Simulation summary

TiWCu [P4/nmm]
functional: rMS-RPBEl
density of states within about 0.2 eV of the Fermi level: 0.503 states/eV per atom

TiTa<sub>2</sub>Si<sub>6</sub> [C222]
functional: v2-sregTM
density of states within about 0.4 eV of the Fermi level: 0.268 states/eV per atom

(010)-oriented Y<sub>2</sub>ScRh<sub>3</sub> surface [Cmmm], film 14.1 angstroms in thickness
functional: DFT (PBEsol)
remark: doubtful
density of states within about 0.2 eV of the Fermi level: 0.600 states/eV per atom

HfTi<sub>4</sub>Mo<sub>3</sub>Si<sub>8</sub> [Pmm2], Ge replacing Si (site 2 of 4), 1 in every 16 substituted
functional: DFT (PBEsol)
substitution energy: 0.2 eV

Ba2Zn6Sn3 [P31m], neutral Zn vacancy (7-fold site), 33-atom cell, from the pure elements
functional: AM05
remark: doubtful: it includes the strain energy of another functional's geometry
formation energy: 0.7 eV

rhombohedral double perovskite Ba<sub>2</sub>BiTaO<sub>6</sub>, Pb replacing Bi, 1 in every 4 substituted
functional: revTPSS
remark: doubtful: it includes the strain energy of another functional's geometry
substitution energy: 0.9 eV

Ba<sub>3</sub>NiO<sub>4</sub> [R-3c], H replacing O (next to 1 Ni), 1 in every 16 substituted
functional: hybrid DFT (HSE06)
calculated widest gap near the Fermi level: 2.732 eV
calculated gap between filled and empty levels: 2.732 eV
net spin moment of the cell: 7 μB
largest spin moment on one atom: 1.529 μB

CdPo [F-43m]
functional: DFT (r2SCAN)
lattice constant a: 6.752 Å
expt.: a = 6.665 Å

VPt<sub>2</sub>S<sub>4</sub>Te<sub>2</sub> [C2/m]
functional: HISS
net magnetic moment: 0.2 μB/atom

Al<sub>6</sub>Ge<sub>5</sub> [R-3c], Sn replacing Al, 1 in every 24 substituted
functional: vdW-DF2
remark: doubtful: it includes the strain energy of another functional's geometry
substitution energy: 1.3 eV

Ba3Au2Zn2P4 [P-3m1], Hg substituting for Zn, 1 in 8
functional: WC
density of states within about 0.4 eV of the Fermi level: 0.152 states/eV per atom

BaMgH4 [Cmcm], Ga substituting for Mg, 1 in 8
functional: hybrid DFT (HSE06)
calculated widest gap near the Fermi level: 2.469 eV
calculated gap between filled and empty levels: 0.000 eV

Cr4VTe8 [P-3m1], Sb substituting for Te (4-fold site), 1 in 16
functional: SevenNet-l3i5 (machine-learned potential)
substitution energy: 0.4 eV

(100)-oriented NbRu<sub>3</sub> surface [I4/mmm], film 7.7 angstroms in thickness
functional: DFT (PBEsol)
work function: 4.5 eV

V<sub>3</sub>FeGaSe<sub>8</sub> [R3m], neutral missing vanadium atom, calculated in a cell of 26 atoms
functional: DFT (PBEsol)
remark: doubtful
density of states within about 0.4 eV of the Fermi level: 0.418 states/eV per atom
spin polarisation near the Fermi level: -19.36 %
net spin moment of the cell: 3.103 μB
largest spin moment on one atom: 0.946 μB

In3P2As [C2], (100) surface, 6.3 Å film
functional: DFT (r2SCAN)
ionization energy: 5.3 eV

Bi<sub>2</sub>WO<sub>6</sub> [P4<sub>2</sub>/mnm], neutral interstitial H, calculated in a cell of 36 atoms
functional: AM05
remark: doubtful: differences from other cells or methods may come from unequal k-meshes, smearings or other settings
largest spin moment on one atom: 0.307 μB

Zr3N2 [C2/m], Ti substituting for Zr (site 1 of 2), 1 in 21
functional: r2SCAN+SOC
substitution energy: 0.6 eV

ordered Si<sub>3.5</sub>Ge<sub>1.5</sub>C<sub>2</sub> [P1], neutral interstitial Li, 28 atoms per supercell, pure elements as reference
functional: DFT (LDA)
remark: doubtful: it includes the strain energy of another functional's geometry
formation energy: 0.6 eV

V<sub>7</sub>W<sub>6</sub> [R-3m]
functional: DFT (PBEsol)
bulk modulus: 261 GPa

(10-10)-oriented ZrNbAlC surface [P-3m1], film 8.3 angstroms in thickness
functional: MVS
work function: 4.0 eV

Mg3BePo4 [P-43m]
functional: DFT (PBEsol)
longitudinal speed of sound in a polycrystal: 3.011 km/s
transverse speed of sound in a polycrystal: 1.480 km/s
elastic Debye temperature: 153.9 K

Zn<sub>2</sub>TiSnO<sub>6</sub> [R3]
functional: DFT (PBEsol)
bulk modulus: 195 GPa

(100)-oriented Cs<sub>2</sub>MgCl<sub>4</sub> surface [I4/mmm], film 10.1 angstroms in thickness
functional: DFT (PBEsol)
ionization energy: 5.7 eV